## monoclinic InSb3Se6 (P21/m)
r2SCAN+rVV10 results
electrons' distance to the next band at their edge: 0.24 eV
holes' least distance to the next band, among the states near their edge: 0.76 eV
hole mass in the lightest direction: 0.24 mₑ
hole mass in the heaviest direction: 2.55 mₑ
distance from the holes' edge to the other spin's: 0.00 eV
holes' distance to the next band at their edge: 0.96 eV

## NiRh2Ga3 (P4/mmm)
r2SCAN meta-GGA results
density: 10.07 g/cm³
energy above competing phases: 31 meV/atom
cohesive energy: 4.60 eV/atom
states at Fermi level: 0.46 per eV per atom

## orthorhombic In4SnTe7 (Pmn21)
HSE06 hybrid DFT results
calculated band gap: 1.53 eV

## SrP2O6 (P21/c)
r2SCAN meta-GGA results
lattice thermal conductivity in its best direction at 300 K by the Boltzmann equation in r2SCAN: 2.72 W/(m K)

## monoclinic CuCdAlTe3 (Cc), temperature: 300
HSE06 hybrid DFT results
lattice thermal conductivity in its best direction at 300 K by the Boltzmann equation in HSE06: 4.64 W/(m K)
mean lattice thermal conductivity with one isotope of each element at 300 K by the Boltzmann equation in HSE06: 4.26 W/(m K)
share of the heat-carrying phonons' scattering that is by four-phonon collisions at 300 K by the Boltzmann equation in HSE06: 14.0 %
free path beyond which half of the heat is carried at 300 K by the Boltzmann equation in HSE06: 168.7 nm
lattice thermal conductivity along a at 300 K by the Boltzmann equation in HSE06: 4.34 W/(m K)
lattice thermal conductivity along b at 300 K by the Boltzmann equation in HSE06: 3.86 W/(m K)

## orthorhombic Cs2Se3 (Cmc21)
r2SCANh results
volume: 39.1 Å³ per atom
experimental value: volume 37.86 Å³/atom (diffraction)

## hexagonal Ca3(BO3)As (P63/mmc)
Boltzmann equation in r2SCAN results
share of the lattice thermal conductivity that is tunnelling between modes in r2SCAN at 300 K: 8.60 %
ratio of the best direction's lattice thermal conductivity to the worst's at 300 K by the Boltzmann equation in r2SCAN: 1.11
lattice thermal conductivity in its worst direction at 300 K by the Boltzmann equation in r2SCAN: 3.05 W/(m K)
mean width of the phonons, as a share of their frequency, in r2SCAN at 300 K: 2.7 %
mean lattice thermal conductivity at 300 K by the Boltzmann equation in r2SCAN: 3.16 W/(m K)

## Mg3NiO4 (I4/mmm)
r2SCAN+U results
magnetic moment: 0.00 μB per atom

## As4O5Cl2 (P21/c)
r2SCAN+rVV10 results
highest vibration at Γ, without the longitudinal shift: 855 cm⁻¹

## tetragonal iron(III) antimonate (FeSbO4) (I41md), temperature: 300
r2SCAN+U results
share of the heat-carrying phonons' scattering that is by four-phonon collisions at 300 K by the Boltzmann equation in r2SCAN+U: 2.9 %
free path beyond which half of the heat is carried at 300 K by the Boltzmann equation in r2SCAN+U: 74.0 nm

## orthorhombic germanium monotelluride (GeTe) (Pnma), gap: HSE06, wavelength: 589, thickness: 500
an independent-particle absorption spectrum (r2SCAN+D4, shifted to HSE06's gap) results
calculated height of the onset of absorption above the band gap: 0.64 eV
refractive index at 589 nm: 5.07
birefringence at 589 nm: 1.896
experimental value: GeTe (distorted rock-salt, R3m): refractive index 6 (electronic part, low-frequency (long-wavelength) limit)

## orthorhombic Ag2GeTe2S (Cmc21)
r2SCAN+rVV10 results
volume: 27.4 Å³ per atom

## cubic MgCd7Te8 (F-43m)
r2SCAN+rVV10 results
density: 5.52 g/cm³
energy above competing phases: 1 meV/atom
cohesive energy: 2.53 eV/atom

## PbLa2Br2 (P-3m1)
HSEsol results
remark: without LO-TO splitting
highest zone-center phonon: 154 cm⁻¹

## orthorhombic strontium orthostannate (Sr2SnO4) (Pbam)
r2SCAN meta-GGA results
density: 5.73 g/cm³
energy above competing phases: 36 meV/atom
cohesive energy: 5.21 eV/atom

## CrGeSe3 (R-3)
Boltzmann equation in r2SCAN+rVV10 results
remark: without scattering by spins
ratio of the lattice thermal conductivity in r2SCAN with dispersion forces at 300 K in the best direction to that in the worst: 9.5
lattice thermal conductivity in its worst direction at 300 K by the Boltzmann equation in r2SCAN: 2.04 W/(m K)
mean lattice thermal conductivity at 300 K by the Boltzmann equation in r2SCAN: 13.53 W/(m K)